Calculated properties

Q: What does PBE give for SmRh2Al3 (P6/mmm) (remark: 4f moments left out)?
A: The total magnetic moment per atom is 0.00 Bohr magnetons per atom.

Q: What does r2SCAN give for LuCu2ScS4 (Pc, no. 7)?
A: The mass density is 5.27 g/cm^3, the E_hull (compound itself excluded from the hull) is 2 meV/atom and the atomization energy per atom is 5.02 eV/atom.

Task: estimate the r2SCAN result for ZnSiF6 (R-3, no. 148).
Answer: total magnetic moment per atom 0.00 Bohr magnetons per atom

Q: What does r2SCAN give for L10 NbIr?
A: The shear elastic modulus is 109 GPa and the Young's modulus (Y) is 290 GPa.
Measurements on it find a Young's modulus of 268 GPa (L1_0).

Q: What does HSE06 give for Ca5MgSn3 (Imm2, no. 44)?
A: The computed minimum direct band gap is 1.01 eV.

Task: estimate the r2SCAN result for Gd3OsC4 (Immm, no. 71).
Answer: maximum local moment m_max 7.00 μ_B, saturation magnetisation μ_0M_s 2.17 T, spin polarization ratio at the Fermi energy (absolute value) 2 % and energy gain of the FM state over the most stable alternative spin configuration 8 meV per magnetic atom

Task: estimate the r2SCAN result for La2Co2GeSi (P4mm, no. 99).
Answer: total magnetic moment per atom 0.00 Bohr magnetons per atom

Task: estimate the r2SCAN+rVV10 result for PbSe (R-3, no. 148).
Answer: volume 31.4 Å³ per atom
Measurements on PbSe (Fm-3m) find a volume of 28.71 Å³/atom (diffraction).

Task: estimate the r2SCAN result for Na8MnO (P-3m1).
Answer: total magnetic moment per atom 0.00 Bohr magnetons per atom

Task: estimate the PBE result for orthorhombic WP2.
Answer: volume 14.9 Å³ per atom
In experiments on it, the volume is 14.64 Å³/atom (diffraction).

Task: estimate the PBE result for Rb4MnSe3 (Cc, no. 9).
Answer: mass density 2.97 g/cm^3, E_hull (compound itself excluded from the hull) 124 meV/atom and atomization energy per atom 2.74 eV/atom

Task: estimate the r2SCAN+rVV10 result for Ti2Pt2BeSi (P21/m).
Answer: mass density 10.37 g/cm^3, E_hull (compound itself excluded from the hull) 10 meV/atom, atomization energy per atom 6.06 eV/atom and electronic density of states at the Fermi level N(EF) 0.54 per eV per atom